Calculated properties

When CaCu2Bi2 [P-3m1] is calculated with DFT (PBEsol), the V/N is 24.0 A^3/atom.
When CdO4Sn3 [No. 8] is calculated with DFT (PBE), the V/N is 18.2 A^3/atom.
We ran MACE-MPA-0 (machine-learned potential) on AsB3PSb [No. 156] and found that its V/N is 14.7 A^3/atom.
When WC-type niobium nitride (external pressure of 9 GPa) is calculated with PET-OMAD-S (machine-learned potential), the V/N is 10.4 A^3/atom. As measured, NbN (P-6m2) at ambient pressure has a volume of 10.44 Å³/atom (diffraction).